compound  space group  case  theory  atomic volume [A^3/atom]  expt.
As2 Cs1 O8 Ta1  C2/m, no. 12  +0.5% biaxial strain in the (010) plane  PET-MAD-S 1.6 (machine-learned potential)  18  -
As2 S2 Se1  R3m, no. 160  -  rev-vdW-DF2  21  -
C2H6Cl5SeTa  Cmc21  +2% biaxial strain in the (001) plane  PET-OMat-S+D3(BJ) (machine-learned potential)  18  -
tricobalt boride  I-42m, no. 121  -  MACE-MPA-0 (machine-learned potential)  9  Co3B (Pnma): volume = 9.54 Å³/atom (diffraction)